{"compound": "SrCaNiZn(11-20)", "space_group": "R3m", "system": "d_slab = 8.3 Å", "method": "HISS", "calculated Eg [eV]": 0.0}
{"compound": "HfTa3C4", "space_group": "Cmmm", "system": "neutral Ta vacancy (site 2 of 2), supercell of 32 atoms", "method": "LAK", "D(E) averaged from about 0.4 eV below to about 0.4 eV above EF [states/eV per atom]": 0.214}
{"compound": "Cu4Al2InGaO8", "space_group": "C2/m", "method": "PBEsol", "E_form [eV/atom]": -1.6}
{"compound": "ScAlGe", "system": "(100) film, slab thickness of about 8 Å, indexed in the ordered cell, Al atoms nearest the surface replaced with In", "method": "SCAN+rVV10", "workfunction [eV]": 3.3}
{"compound": "TaWN2(010)", "space_group": "Cmc21", "system": "d_slab = 8.7 Å", "method": "r2SCAN", "specific surface energy [J m⁻²]": 2.4}
{"compound": "LaSc2NO2", "space_group": "P-3m1", "system": "neutral Sc vacancy, 24-atom cell, from the pure elements", "method": "r2SCAN", "remark": "doubtful", "defect formation energy [eV]": 4.4}
{"compound": "ZnReF6(11-20)", "space_group": "R-3", "system": "d_slab = 12.9 Å", "method": "HISS", "valence band maximum below the vacuum level [eV]": 8.1}
{"compound": "LiP", "space_group": "P21/c", "method": "r2SCAN", "atomic volume [A^3/atom]": 16, "experiment": "volume = 15.58 Å³/atom (diffraction)"}
{"compound": "Sc2MnRh5B2", "space_group": "P4/mbm", "system": "Co incorporated on the Mn sublattice, sublattice concentration 1/4", "method": "PBEsol", "remark": "not the ground state", "D(E) averaged from about 0.4 eV below to about 0.4 eV above EF [states/eV per atom]": 0.495, "electron spin polarization in an energy window around EF [%]": 10.77, "total spin moment per cell [μB]": 14.65, "maximum local spin moment [μB]": 3.659}
{"compound": "Cu2HfS2Se(001)", "space_group": "C2/m", "system": "d_slab = 19.9 Å", "method": "r2SCAN+rVV10", "calculated Eg [eV]": 0.9}
{"compound": "CrB-type YSi", "space_group": "Cmcm", "method": "r2SCAN+D3(BJ)-ATM", "atomic volume [A^3/atom]": 21}
{"compound": "ordered Mg0.25Cd0.125Zn0.625O", "space_group": "P3m1", "system": "neutral Zn-on-Mg antisite (site 1 of 2), relative to the pure elements, supercell of 48 atoms", "method": "r2SCAN", "defect formation energy [eV]": 2.4}
{"compound": "Ga2AlNP2", "space_group": "I-4m2", "method": "PBEsol", "C13 [GPa]": 79.35, "C33 [GPa]": 154.7, "C44 [GPa]": 67.55, "Poisson's ratio (Hill)": 0.274, "empirically estimated Vickers hardness [GPa]": 8.462, "longitudinal wave speed cL in a polycrystal [km s⁻¹]": 6.747}
{"compound": "ScPdNiSi3", "space_group": "C2/m", "system": "Pt incorporated on the Pd sublattice, sublattice concentration 1/8", "method": "MS-PBEl", "remark": "doubtful: it includes the strain energy of another functional's geometry", "substitutional energy [eV]": -0.5}
{"compound": "LaNb2O6(110)", "space_group": "C2/m", "system": "d_slab = 11.0 Å", "method": "r2SCAN", "average distance from each atom to its closest neighbor [Å]": 1.950, "extent of the slab's atomic coordinates along the surface normal [Å]": 10.06, "minimum nearest-neighbour distance [Å]": 1.797}
{"compound": "V3Cr5", "space_group": "Cmmm", "method": "HSE06", "D(E) averaged from about 0.4 eV below to about 0.4 eV above EF [states/eV per atom]": 0.567}